compound & space group & case & functional & remark & result & measured \\
\hline
C15 Rh$_2$Y & - & - & PET-OMat (a learned potential that was trained on PBE), at its own relaxed structure and not DFT's & - & formation energy -0.74 eV per atom & formation enthalpy -196 kJ/mol (by direct-synthesis calorimetry) \\
matlockite-type BaClF & P4/nmm & - & HSE06+D3 & - & θ$_D$ 253 K & - \\
Ni3TeO6 & R3 & - & r²SCAN+rVV10 & - & mean atomic volume 10.2 Å³ per atom & volume 10.37 Å³/atom (292 K, diffraction) \\
kesterite Cu$_2$GeS$_4$Zn & - & - & SCAN & - & formation energy -0.55 eV per atom & - \\
orthorhombic GdNi & Cmcm, orthorhombic & - & vdW-DF3-opt2 & in its own antiferromagnetic order & magnetic moment per atom 0.00 Bohr magnetons per atom & saturation moment per atom 3.7 μB (bulk magnetization) \\
rock-salt BaS & - & r2SCAN+rVV10 optimized structure & r2SCAN & of the electrons alone, at long wavelengths & index of refraction (n) 2.10; optical birefringence 0.000 & refractive index 2.155 (at 589 nm) \\
o-PSi & - & - & B3LYP & it relaxed far from the starting structure & lattice constant a 3.566 Å; unit-cell edge length b 20.814 Å; length of lattice vector c 23.744 Å & a = 3.526, b = 20.563, c = 13.666 Å (single crystal, 293 K, single-crystal X-ray diffraction, on the paper's own axes) \\
CdCl2-type Cl$_2$Co & - & - & r²SCAN+D4 & in its own antiferromagnetic order & magnetic moment per atom 0.00 Bohr magnetons per atom & - \\
erbium orthovanadate & I4$_1$/amd & - & revPBE & - & G$_{iso}$ 49.5 GPa; orientation-averaged Young's modulus 131 GPa; isotropic Poisson's ratio 0.322; stiffness matrix element C11 217 GPa; stiffness matrix element C12 43.0 GPa; stiffness matrix element C13 80.7 GPa & C11 256.6 GPa (Brillouin scattering), C12 53 GPa (Brillouin scattering), C13 79 GPa (Brillouin scattering) \\
hcp Ho & - & - & vdW-DF2 & - & mean atomic volume 32.6 Å³ per atom & volume 31.12 Å³/atom (diffraction) \\
ZnMn2O4 & I41/amd & - & optB86b-vdW & - & formation energy -1.77 eV per atom & formation enthalpy -1337 kJ/mol (hetaerolite, 298.15 K) \\
rhombohedral Bi$_2$Se$_3$ & R$\bar{3}$m, rhombohedral & - & rev-vdW-DF2 & - & formation energy -0.38 eV per atom & formation enthalpy -33.5 kcal/mol (298 K, high-temperature calorimetry) \\
rock-salt SrS & Fm-3m & - & r2SCAN & - & calculated direct gap E$_g$^dir 3.40 eV & smallest direct gap 4.83 eV (NaCl structure, 2 K, at X) \\
wulfenite (MoO$_4$Pb) & I4$_1$/a, tetragonal & geometry optimized with r2SCAN & AFQMC & in a supercell of 12 atoms, carried to the infinite crystal by the RPA & mean atomic volume 14.8 Å³ per atom & volume 14.90 Å³/atom (diffraction) \\
AlGdO$_3$ perovskite & Pnma, orthorhombic & - & r2SCAN & - & G$_{iso}$ 123 GPa; orientation-averaged Young's modulus 307 GPa; isotropic Poisson's ratio 0.249; stiffness matrix element C11 306 GPa; stiffness matrix element C12 125 GPa; stiffness matrix element C13 122 GPa & shear modulus 120 GPa (perovskite, isotropic aggregate value) \\
hcp Ti & - & - & B3LYP & - & compression modulus 121 GPa & bulk modulus 107 GPa (hcp, polycrystal) \\
BaTi5O11 & P21/c & - & PBEsol & - & ε(0) 51.4 & static permittivity 42 (ceramic, microwave frequency, sintered at 1120 C) \\
cubic perovskite KMnF3 & Pm-3m & - & B3LYP & - & G$_{iso}$ 29.2 GPa; orientation-averaged Young's modulus 76.1 GPa; isotropic Poisson's ratio 0.303; stiffness matrix element C11 114 GPa; stiffness matrix element C12 40.0 GPa; stiffness matrix element C13 40.0 GPa & shear modulus 32.5 GPa (VRH average of elastic constants of Aleksandrov et al.), Poisson's ratio 0.294 (perovskite, single crystal, 298 K, Hill average of single-crystal constants, ultrasonic pulse), C11 114.6 GPa (cubic, single crystal, Brillouin scattering), C12 40.5 GPa (perovskite, single crystal, 298 K, Brillouin light scattering) \\
antifluorite Na2S & Fm-3m & - & RPBE & - & G$_{iso}$ 17.1 GPa; orientation-averaged Young's modulus 41.8 GPa; isotropic Poisson's ratio 0.225; stiffness matrix element C11 50.1 GPa; stiffness matrix element C12 13.0 GPa; stiffness matrix element C13 13.0 GPa & C11 81.4 GPa (antifluorite), C12 33.4 GPa (antifluorite) \\
rhombohedral Be$_2$O$_4$Si & R$\bar{3}$, rhombohedral & - & r2SCAN & - & ε(0) 5.9 & static permittivity 6.22 \\
β-Mg$_2$Si & - & - & HSE06 & - & θ$_D$ 591 K & Debye temperature 578 K (from elastic constants, from measured elastic constants) \\
hexagonal AlN$_3$Ti$_4$ & P6$_3$/mmc, hexagonal & - & BLYP & - & formation energy -1.41 eV per atom & - \\
tetragonal AlCuTe$_2$ & I$\bar{4}$2d, tetragonal & - & HSE06 & - & calculated band gap 2.22 eV & band gap 2.18 eV (single crystal, 80 K, absorption edge from transmission and reflection) \\
orthorhombic BaF$_4$Mg & Cmc2$_1$, orthorhombic & - & RPBE & - & mean atomic volume 16.1 Å³ per atom & volume 14.53 Å³/atom (250 K, diffraction) \\